Computed values

| crystal | symmetry | case | theory | result | experiment |
|---|---|---|---|---|---|
| Sb3O7F | Cmmm | -1% biaxial strain in the (010) plane | PBE | longest distance from O to its first shell of neighbours 2.119 Å; strain normal to the (010) plane 0.343 % | - |
| Cs6ZnSnTe6 | Cm | - | PET-OMat-S+D3(BJ) (machine-learned potential) | volume 48 Å³/atom | - |
| rock-salt HfN | Fm3̄m | pressure: 3 GPa | PET-OMat-S (machine-learned potential) | volume 12 Å³/atom | HfN (Fm-3m) at ambient pressure: volume = 11.53 Å³/atom (diffraction) |
| delta-MoN | P6₃mc | biaxially strained by +2.4% in the (0001) plane, cell otherwise fixed | r2SCAN | density of states within about 0.4 eV of the Fermi level 0.376 states/eV per atom | - |
| Ge₃PbSi₂ | C222 | - | PBE | volume 25 Å³/atom | - |
| Br₃Sb₃Si₄ | P2₁/m | - | HSE06 | theoretical band gap 0.0 eV | - |
| Ge₃N₈Si₃ | Pm | -1% uniaxial deformation along [001] | PBE | mean electron effective mass 0.37 m_e | - |
| Al₄CuRu | P4/nmm | +1% (001) biaxial strain | PET-OMat-S (machine-learned potential) | energy relative to the unstrained cell 1.259 meV/atom; mean in-plane stress, positive in tension 1.239 GPa | - |
| rhombohedral Al4C3 | R-3m | - | HSE06@PBE | theoretical band gap 2.3 eV | band gap = 2.0 eV (approximate value) |
| AsB₂In₂N₃ | P6̄m2 | - | rev-vdW-DF2 | density of states within about 0.2 eV of the Fermi level 0.281 states/eV per atom | - |
| CsF₆RbSn | P3m1 | +1% (101̄0) biaxial strain | PBEsol | volume 18 Å³/atom | - |
| CdCrF₇Na₂ | Ima2 | - | PBE+U | largest spin moment on one atom 2.920 μB | - |